DFT results

r2SCAN predicts that Mn3Sn2O9 (Cc) has a magnetic moment per atom of 0.64 μB per atom.
PBEsol predicts that Mn2Pt3Ni3 (P4mm) has a magnetic moment per atom of 1.15 μB per atom.
PBEsol predicts that an ultrathin sheet of HfVSe₂Te₂ has a magnetic moment per atom of 0.23 μB per atom.
WC gives NiPt₆Ga (P4/mmm) a magnetic moment per atom of 0.00 μB per atom.
rSCAN predicts that Mo₂CrN₃ (P3̄m1) (at 1.5 GPa) has a magnetic moment per atom of 0.47 μB per atom.
BLYP predicts that HfVO₄ (Cmmm) (with the lattice vectors of TiVO₄) has a magnetic moment per atom of 0.17 μB per atom.
WC predicts that Heusler MnCo₂Si (at 2.5 GPa) has a magnetic moment per atom of 1.25 μB per atom. Measurements on MnCo2Si (Heusler L2_1, Fm-3m) at ambient pressure find a saturation moment per atom of 1.25 μB (low temperature magnetometry).
r2SCAN gives MnInAlO4 (Imma) a magnetic moment per atom of 0.00 μB per atom.
LDA gives Co (cobalt) (Fm3̄m) (uniaxial strain ε = -1.5% along [110]) a magnetic moment per atom of 1.57 μB per atom. Experiment gives unstrained Co (close-packed cubic, Fm-3m) a saturation moment per atom of 1.7 μB.
r2SCAN gives Mn₂NiPd (Pmmm) (with the lattice vectors of Mn₂PtPd) a magnetic moment per atom of 0.00 μB per atom.
r2SCAN gives MgMnTe₂ (P4̄m2) a magnetic moment per atom of 0.00 μB per atom.
PBE+D3(BJ) predicts that VSn₂S₂Se₄ (Cm) ((001) biaxial strain, ε∥ = +2.25%, ε⊥ = 0) has a magnetic moment per atom of 0.11 μB per atom.
r2SCAN gives MnPdNi2 (P4mm) a magnetic moment per atom of 1.44 μB per atom.
r2SCAN gives KNa₃Mn₄F₁₂ (Pm) a magnetic moment per atom of 0.00 μB per atom.
PBE+U predicts that TlCr₃F₁₀ (Fm3̄m) has a magnetic moment per atom of 0.64 μB per atom.
revPBE gives hcp nickel (P6₃/mmc) (-1.5% biaxial strain parallel to (0001)) a magnetic moment per atom of 0.66 μB per atom. In the lab, unstrained Ni (fcc) shows a saturation moment per atom of 0.62 μB (total moment, extrapolated to 0 K, spontaneous magnetisation).
rev-vdW-DF2 gives MnI2 (C2/m) (+3.6% uniaxial strain along [010], other dimensions held) a magnetic moment per atom of 0.00 μB per atom.
PBEsol gives Mn3InC (Pm-3m) (on the lattice of Ti3InC) a magnetic moment per atom of 1.88 μB per atom.
LDA gives NiPtF₆ (R3̄) (-1.5% biaxial strain parallel to (0001)) a magnetic moment per atom of 0.25 μB per atom. As measured, unstrained NiPtF6 (LiSbF6 type, R-3) has a saturation moment per atom of 0.136 μB (4.2 K, magnetization vs 1/H).
PBEsol predicts that Co3Pd (P-3m1) (-1.5% uniaxial strain along [0001]) (remark: doubtful) has a magnetic moment per atom of 1.33 μB per atom.
PBE gives MnFeAlAs (P2₁) a magnetic moment per atom of 0.77 μB per atom.
PBEsol predicts that CrFeAs2 (P-3m1) has a magnetic moment per atom of 0.62 μB per atom.
r2SCAN predicts that MnCo (P4/mmm) has a magnetic moment per atom of 1.31 μB per atom.
revTPSS gives beta-copper(II) pyrophosphate (remark: not the ground state) a magnetic moment per atom of 0.18 μB per atom.
PBEsol gives Fe2SnSi (P-6m2) (at 3 GPa) a magnetic moment per atom of 0.55 μB per atom.
PBEsol predicts that stannite Cu₂CoSiS₄ (remark: not the ground state) has a magnetic moment per atom of 0.37 μB per atom.
LDA predicts that PtNi₃ (R3̄m) (ferromagnetic order) has a magnetic moment per atom of 0.57 μB per atom. In the lab, Ni0.75Pt0.25 (alloy) shows a saturation moment per atom of 0.44 μB.
PBEsol gives LiFeP₂O₇ (lithium iron(III) pyrophosphate) (P2₁) (uniaxial strain ε = -3% along [001]) (remark: not the ground state) a magnetic moment per atom of 0.45 μB per atom.
PBE+U gives Eu₂CoB₁₀ (Pbam) a magnetic moment per atom of 1.03 μB per atom.
PBEsol gives Co₆PdNi (Pm) a magnetic moment per atom of 1.36 μB per atom.
PBE gives ScFeSi3 (Cmmm) a magnetic moment per atom of 0.00 μB per atom.
WC predicts that Fe₂CoPd (P4/mmm) has a magnetic moment per atom of 1.84 μB per atom.